Simulation summary

Y-Zr-Re-Os compound YZrRe2Os2 (No. 12) by r²SCAN -> formation energy from the elements -0.37 eV atom⁻¹
ScZr2N2 (R-3m), (01-18) surface by r2SCAN+rVV10 -> surface energy γ 1.91 J/m^2
ThTeSe (Pnma) by HSE06 -> calculated electronic band gap 0.53 eV
Cu-Ag compound CuAg5 (No. 129), (001) facet by the study of adsorption in HSE06 (starting from r2SCAN's structures) (remark: on one of two sides that nearly tie) -> HSE06 ΔE_ads(H) 0.25 eV, energy of adsorption of CO from the Heyd–Scuseria–Ernzerhof (HSE06) functional -0.13 eV, ΔE_ads(H) − ΔE_ads(CO) (HSE06) 0.37 eV
Mg2Sc7InTiTe14Se2 (No. 160), copper interstitial (Cu_i) by r2SCAN+rVV10 -> M_tot(host cell + one Cu atom) − M_tot(host cell) 0.94 μB
Cu-Au compound CuAu3 (No. 217) by r²SCAN -> average volume per atom 16.2 Å^3/atom; vs expt.: CuAu3 (Pm-3m): volume = 17.07 Å³/atom (diffraction)
HfRu2Ta3O12 (Cmm2) by r²SCAN -> crystal density 8.85 g/cm^3, decomposition energy (negative if stable) 82 meV per atom, cohesive energy E_c 6.88 eV atom⁻¹, electronic DOS g(E_F) 0.15 per eV per atom
Ba7Zn2In4Sn6Br2 (No. 166) by r2SCAN+rVV10 -> incompressibility 33 GPa
BaTiN2 (P21/c) by r²SCAN -> crystal density 4.92 g/cm^3, decomposition energy (negative if stable) 15 meV per atom, cohesive energy E_c 5.58 eV atom⁻¹
Ir2Sb3As3 (R-3) by r2SCAN+rVV10 -> rigidity modulus 81 GPa, Young's modulus 201 GPa
Ti-Co-Zn compound TiCoZn2 (No. 139), (312) facet by r²SCAN -> E_vac − E_F 4.18 eV
Co-Ni compound CoNi2 (No. 166), (0001) facet by r²SCAN -> E_vac − E_F 4.76 eV
GeSiS4 (I-4) by r2SCANh -> total magnetic moment per atom 0.00 μB per atom
sodium scandium nitride (NaSc5N5) (No. 123) by r²SCAN -> crystal density 3.72 g/cm^3, decomposition energy (negative if stable) 136 meV per atom, cohesive energy E_c 5.94 eV atom⁻¹, electronic DOS g(E_F) 0.13 per eV per atom
Ca6Ga2As2Se5 (No. 160) by r2SCAN+rVV10 -> formation energy from the elements -1.75 eV atom⁻¹
Hg2InGa2AlS8(10-1) slab (No. 5) by HSE06, as a correction to r2SCAN -> ionization energy (HSE06) 7.54 eV, HSE06 electron affinity 4.92 eV